Compound, Space group, Case, experiment, Theory, Remark, Calculated lowest direct bandgap [eV]
MgZnO2, P4/mmm, -4.5% [100] uniaxial strain, "MgZnO2 (alloy, P63mc): band gap = 4.5 eV (film)", HSE06@PBE, -, 4.543
Na4Mg2SeS3, Fmm2, +4.5% [010] uniaxial strain, -, GW (G0W0@PBE), -, 4.140
PbMgSSe, P3m1, -, -, PBE+U, -, 1.798
Sn2GeTe3, P-3m1, -, -, PBE, doubtful: the gap is so narrow that the bands may be crossed or inverted, 0.054
GaInAsSb, P3m1, -, -, PBE0, "doubtful: the run may have ended in a false, metastable or unconverged electronic or spin state", 0.603
Sr2HfSnO6, I4/m, -, -, LDA, -, 4.102
BaSrZrHfO6, Pmmm, -, -, rSCAN, -, 4.028
K2SeBr6, Fm-3m, -1% [110] uniaxial strain, -, PBE0, -, 3.414
cubic K3Bi, Fm-3m, with the lattice vectors of Rb3Bi, -, HSE06+D3(BJ), -, 0.267
rhombohedral SbI3, R-3, +1% biaxial strain in the (0001) plane, unstrained SbI3 (R-3): band gap = 2.2 eV, HSE06@PBE, -, 2.557
3C-SiC, F-43m, -1% biaxial strain in the (111) plane, "unstrained SiC (3C, F-43m): smallest direct gap = 6.0 eV (298 K)", r2SCAN, -, 5.020
In2GaAlN4, Pm, -, -, PBE0@PBE, -, 2.506